Calculated properties

WMo₃S₈ (P6̄m2), +2% biaxial strain in (0001), no Poisson relaxation by DFT (LDA) => theoretical bandgap 0.6 eV
MgZnO₂ (R3m) by DFT-r2SCAN => theoretical bandgap 2.0 eV; vs measured: Mg0.5Zn0.5O (alloy): band gap = 4.5 eV (film)
BaSrHfTiO6 (P42/mmc) by LAK => theoretical bandgap 2.9 eV
HfTi₄N₅ (Immm), 8 GPa by LAK => theoretical bandgap 0.0 eV
Ga₅AlP₆ (C222) by HSE06@PBE => theoretical bandgap 2.3 eV
BaI₂ (Fm3̄m) by HSE06@PBE => theoretical bandgap 4.5 eV
Sr₃In (Fm3̄m) by DFT-PBE => theoretical bandgap 0.0 eV
ScYN₂ (P3m1) by GW (G0W0 from PBE) => theoretical bandgap 2.2 eV
Sr₂CuO₂I₂, atomically thin sheet, under an in-plane biaxial strain of -1% by DFT-PBEsol => theoretical bandgap 0.0 eV
AuAg₂Cl₃ (Cmcm) by PBE0@PBE => theoretical bandgap 1.9 eV
cubic perovskite CaZrO₃ by HSEsol => theoretical bandgap 4.8 eV
CdZnTe₂ (R3m) by DFT-r2SCAN => theoretical bandgap 1.4 eV
ZrC (P6₃/mmc) by PBE+SOC => theoretical bandgap 0.0 eV
RbTlPtI₆ (F4̄3m), constrained to the RbKPtI₆ lattice by HSE06@PBE => theoretical bandgap 0.9 eV
zinc-blende InP (F-43m), +1.2% biaxial strain in the (001) plane by DFT-PBE => theoretical bandgap 0.5 eV; vs measured: unstrained InP (sphalerite, F-43m): band gap = 1.35 eV (at Γ)
RuFe₃Sn₄ (R3) by DFT-PBEsol => theoretical bandgap 0.0 eV
Mg₂ScPO₂ (I4/mmm), 4 GPa by LAK => theoretical bandgap 0.2 eV
NbS₂ (P3̄m1) by PBE+D2 => theoretical bandgap 0.0 eV; vs measured: NbS2 (P63/mmc): band gap = 0 eV (a metal, no gap)
Sn₂ZrTiO₆ (P4mm) by B3LYP => theoretical bandgap 3.2 eV
orthorhombic tridymite (SiO2) (C2221) by DFT-PBE => theoretical bandgap 5.5 eV; vs measured: SiO2 (phase not stated): band gap = 9.2 eV
CdO (F4̄3m), under biaxial strain of +2% in the (110) plane by DFT (LDA) => theoretical bandgap 0.0 eV; vs measured: unstrained CdO (Fm-3m): optical gap = 2.3 eV (direct)
Zn₄SeTe₃ (I4̄2m) by HSE06@PBE => theoretical bandgap 2.0 eV
Ni₂Cu₃Al₃ (P6̄m2), constrained to the Pt₂Cu₃Al₃ lattice by DFT-PBE => theoretical bandgap 0.0 eV
Ni₄SiGe₃ (Pm) by AM05+SOC => theoretical bandgap 0.0 eV
Al4TeSe2S (P3m1) by PBE+D4 => theoretical bandgap 0.6 eV
fluorite CaF₂, +1% biaxial strain in (111), no Poisson relaxation by DFT (LDA) => theoretical bandgap 7.3 eV; vs measured: unstrained CaF2 (Fm-3m): band gap = 11.8 eV
W₂MoSi₆ (C222) by DFT-HSE06 => theoretical bandgap 0.3 eV
MgGaAlSe₄ (I4̄) by DFT-HSE06 => theoretical bandgap 3.3 eV
Li5F3Cl2 (R-3m) by LAK => theoretical bandgap 5.5 eV
MgGeO₃ (I4/mcm), 10 GPa by HSE06@PBE => theoretical bandgap 4.5 eV; vs measured: MgGeO3 (Pbca) at ambient pressure: optical gap = 5.68 eV (polycrystal, 295 K, diffuse reflectance)
In₆Te₃Se₂S (Cm), under +1.12% shear between [010] and [001] by DFT (LDA) => theoretical bandgap 0.0 eV
D8m W₅Si₃, +1% [001] uniaxial strain by DFT-PBE => theoretical bandgap 0.0 eV; vs measured: unstrained W5Si3 (I4/mcm): band gap = 0 eV (a metal, no gap)